DFT (LDA) run on Ni₃Cu₃InBi [Pm, no. 6] finished: density of states within about 0.2 eV of the Fermi level = 0.530 states/eV per atom
rSCAN run on antiperovskite Ti₃AlC finished: density of states within about 0.2 eV of the Fermi level = 0.569 states/eV per atom
vdW-DF-cx run on HfSeTe [P2/m, no. 10], uniaxial strain ε = -1.2% along [100] finished: energy relative to the unstrained cell = 0.336 meV/atom, uniaxial stress, positive in tension = -0.453 GPa
DFT-PBE run on alpha′-Ag₃In finished: mean Fermi velocity = 11.80 10⁵ m/s, shear modulus (Hill average) = 20.60 GPa, Young's modulus (Hill average) = 56.86 GPa, elastic constant C11 = 91.59 GPa, elastic constant C12 = 73.09 GPa, elastic constant C44 = 34.90 GPa [lab value: Ag3In (alloy, P63/mmc): Young's modulus 82.3 GPa (303 K, nanoindentation)]
PBEsol+D3 run on wurtzite MgTe finished: theoretical smallest direct gap = 2.567 eV [lab value: band gap 3.49 eV (β, wurtzite, direct)]
DFT (LDA) run on Pb₂TiHfO₆ [Pmm2, no. 25] finished: lattice constant a = 3.982 Å, lattice constant b = 7.874 Å, lattice constant c = 4.134 Å, density = 9.439 g/cm³, mean distance to the nearest neighbour = 2.029 Å, shortest distance from Ti to its first shell of neighbours = 1.776 Å
r2SCAN+D3(BJ) run on SnGe₅Si₂ [P3m1, no. 156], uniaxial strain ε = -0.5% along [0001] finished: density of states within about 0.2 eV of the Fermi level = 0.055 states/eV per atom, energy relative to the unstrained cell = 0.296 meV/atom, uniaxial stress, positive in tension = -0.825 GPa
DFT-PBE run on MgSi₃ [P6̄m2, no. 187] finished: density of states within about 0.2 eV of the Fermi level = 0.431 states/eV per atom
vdW-DF-C09 run on InPN2 [P3m1], on the lattice of InBN2 finished: density of states within about 0.2 eV of the Fermi level = 0.430 states/eV per atom, mean Fermi velocity = 3.423 10⁵ m/s
DFT-PBE run on Y₃NiAlS₇ [P6₃, no. 173], -2% (0001) biaxial strain (remark: not the ground state) finished: lattice constant a = 9.380 Å, density = 4.030 g/cm³, mean distance to the nearest neighbour = 2.420 Å
DFT-PBE run on AuAgIn₆ [R3̄m, no. 166] finished: energy of formation = 0.00 eV per atom
PBE+D3(BJ) run on MoVS₄ [P3̄m1, no. 164], uniaxial strain ε = +0.5% along [11̄00] finished: mean transverse strain = -0.095 %